Calculated properties

DFT-r2SCAN run on Ti₂MoSi(100) in Ama2, orthorhombic finished: work function = 3.61 eV
DFT-r2SCAN run on Mo₂TcSi(221) in P4₂/mmc, tetragonal finished: work function = 4.23 eV
DFT-r2SCAN run on FeSi₂ (iron disilicide) in P4/mmm, tetragonal, (101) surface plane finished: work function = 4.59 eV; vs lab value: FeSi2 (Cmce): work function 4.7 eV (film, ultraviolet photoelectron spectroscopy)
r2SCAN+rVV10 run on BaPt₃Zn₂(112̄1) in P6/mmm, hexagonal finished: work function = 3.77 eV